Calculated properties

* Ba2CaSeO6(110) in Fm-3m, #225, d_slab = 11.5 Å: LDA (remark: doubtful: it includes the strain energy of another functional's geometry) surface energy 1.34 J m⁻²
* V2Pt3Se5Te5 in P1, #1, point defect Pt_i^0, 30 atoms per supercell: rVV10 electronic density of states near the Fermi level (within about 0.4 eV) 0.473 states/eV per atom, DOS spin polarization near EF 33.26 %, net magnetic moment of the simulation cell (spin only) 5.097 Bohr magnetons, max. atomic spin moment ms 1.336 Bohr magnetons
* KScTi2O6 in C2/c, (001) surface, 5.9 Å film: r2SCAN surface energy 0.51 J m⁻²
* Hf4AlP (hafnium aluminum phosphide) in I422, #97, (100) surface, d_slab = 16.3 Å: HISS WF 3.05 eV
* wolfram: HSE06 Poisson's ratio (Voigt–Reuss–Hill average) 0.277, polycrystalline longitudinal elastic wave velocity vl 5.404 km s⁻¹, polycrystalline transverse sound velocity 3.001 km s⁻¹, θD from the mean sound velocity 396.4 K [experimental value: Poisson's ratio = 0.28 (polycrystal, 295 K), longitudinal speed of sound = 5.22 km/s (ultrasonic), transverse speed of sound = 2887 m/s (293 K, annealed), Debye temperature = 405 K]
* Ba2TlPCl2(11-20) in P-6m2, #187, d_slab = 6.6 Å: LDA (remark: doubtful: the gap is so narrow that the bands may be crossed or inverted) calculated minimum direct band gap 0.126 eV
* CaYS2 (calcium yttrium sulfide) in P6_3/mmc, #194, (11-20) surface, d_slab = 9.7 Å: PBEsol surface energy 1.08 J m⁻²
* V2Sn2SSe7 in Cm: r2SCAN electronic density of states near the Fermi level (within about 0.4 eV) 0.465 states/eV per atom, DOS spin polarization near EF 56.65 %, max. atomic spin moment ms 1.418 Bohr magnetons